Computed values

We ran OFR2 on ordered Zr₀.₅Ti₀.₅NiSi [R3m] and found that its computed Eg is 0.83 eV.
When Ru4IrPtNi2Al8 [Fmm2] is calculated with DFT-LDA, the computed Eg is 0.00 eV.
When calcium zinc oxide (Ca₂ZnO₃) [Immm] is calculated with HSE06 hybrid DFT, the computed Eg is 4.43 eV.
We ran DFT (PBEsol) on lanthanum tantalum oxide (LaTaO₄) [I4₁/a] (at 10 GPa) and found that its computed Eg is 4.46 eV.
When barium strontium magnesium germanide (Ba₄Sr₃MgGe₄) [Pm] is calculated with GW (G₀W₀@r2SCAN), the computed Eg is 0.45 eV.
When NbRu4Ge3 [Pmmm] is calculated with v2-sregTM, the computed Eg is 0.00 eV.
When C10H6O2 [P-1] is calculated with DSH, the computed Eg is 5.27 eV.
We ran mBEEF on γ-MnS (at 3 GPa) (remark: not the ground state) and found that its computed Eg is 0.29 eV.
We ran DFT (PBEsol) on CaOF [C2/m] and found that its computed Eg is 3.65 eV.
When CdIn2S4 [R-3m] (on the lattice of CdBi2S4) is calculated with rSCAN, the computed Eg is 1.06 eV. When unstrained CdIn2S4 (Fd-3m) is measured, the band gap is 2.35 eV (single crystal, room-temperature optical absorption).
We ran optPBE-vdW on EuAu intermetallic [Cmcm] and found that its computed Eg is 0.00 eV.
We ran DFT (PBEsol) on tantalum tin oxide (Ta₂SnO₆) [C2/c] (at 5 GPa) and found that its computed Eg is 2.08 eV.
We ran HSE06 hybrid DFT on calcium gallium sulfide (CaGa₂S₄) [I422] and found that its computed Eg is 3.77 eV. When CaGa2S4 (orthorhombic, Fddd) is measured, the band gap is 4.2 eV.
We ran DFT (PBEsol) on tin lead silicide (Sn₄PbSi₃) [Amm2] (on the lattice of Sn4GeSi3) and found that its computed Eg is 0.00 eV.
When stannite-type CdCu₂GeTe₄ is calculated with DFT (PBEsol), the computed Eg is 0.00 eV.
We ran optB86b-vdW on barium copper oxide (BaCu₂O₂) [I4₁/amd] and found that its computed Eg is 1.45 eV.